Mn3IrRhSe8 (Cm, no. 8), under an applied pressure of 1 GPa | vdW-DF (remark: not the ground state) | electronic density of states near the Fermi level (within about 0.4 eV): 0.397 states/eV per atom | spin polarisation of the electronic states near the Fermi level: 12.83 % | highest spin magnetic moment among all atomic sites: 4.105 Bohr magnetons
Cu3As2O8 (P-1), -2.25% uniaxial strain along [100], other dimensions held | PBEsol (remark: not the ground state) | electronic density of states near the Fermi level (within about 0.4 eV): 0.269 states/eV per atom | spin polarisation of the electronic states near the Fermi level: 10.68 % | highest spin magnetic moment among all atomic sites: 0.535 Bohr magnetons | E_strained − E_unstrained: 2.708 meV/atom | axial stress under uniaxial loading (tensile positive): -3.276 GPa
WRh (Pmma, no. 51) | optB88-vdW | electronic density of states near the Fermi level (within about 0.4 eV): 0.615 states/eV per atom
Mo4ReS9Te (Cm), -2.4% biaxial strain in the (001) plane | rVV10 | electronic density of states near the Fermi level (within about 0.4 eV): 0.468 states/eV per atom | spin polarisation of the electronic states near the Fermi level: 2.31 % | highest spin magnetic moment among all atomic sites: 0.069 Bohr magnetons | E_strained − E_unstrained: 7.361 meV/atom | ⟨σ_∥⟩ (tension positive): -2.098 GPa
Ba3FeSb2O6 (P-3m1) | PBEsol | electronic density of states near the Fermi level (within about 0.4 eV): 0.435 states/eV per atom | spin polarisation of the electronic states near the Fermi level: -53.24 % | highest spin magnetic moment among all atomic sites: 3.454 Bohr magnetons
Mn2PtAl3 (Pmmm, no. 47), moments aligned ↑↑↓↓ | HSE06 | electronic density of states near the Fermi level (within about 0.4 eV): 0.295 states/eV per atom | highest spin magnetic moment among all atomic sites: 3.345 Bohr magnetons
TiZr6Bi (P-3, no. 147) | PBEsol | electronic density of states near the Fermi level (within about 0.4 eV): 1.366 states/eV per atom | ΔE relative to the Pm-3 configuration: -11.40 meV/atom
Lu2V2O7 (Fd-3m, no. 227), using the Lu2Zr2O7 cell parameters | r2SCAN | electronic density of states near the Fermi level (within about 0.4 eV): 0.228 states/eV per atom | spin polarisation of the electronic states near the Fermi level: 99.99 % | highest spin magnetic moment among all atomic sites: 1.063 Bohr magnetons; vs measured: unstrained Lu2V2O7 (Fd-3m): ordered moment 0.97 μB (powder, for V, 5 K, SQUID saturation moment per V)
Fe6SiC2F6 (P-31m), on the lattice of Ti6SiC2F6 | r2SCAN+rVV10 | electronic density of states near the Fermi level (within about 0.4 eV): 0.442 states/eV per atom | spin polarisation of the electronic states near the Fermi level: -33.86 % | highest spin magnetic moment among all atomic sites: 3.299 Bohr magnetons
SnGePb10 (P3m1) | MS2 | electronic density of states near the Fermi level (within about 0.4 eV): 0.273 states/eV per atom
In2Al4N3As3 (P3m1, no. 156) | HSE06 | electronic density of states near the Fermi level (within about 0.4 eV): 0.046 states/eV per atom
V9W4 (R-3m, no. 166) | HSE06 | electronic density of states near the Fermi level (within about 0.4 eV): 0.432 states/eV per atom | spin polarisation of the electronic states near the Fermi level: 11.14 % | highest spin magnetic moment among all atomic sites: 0.737 Bohr magnetons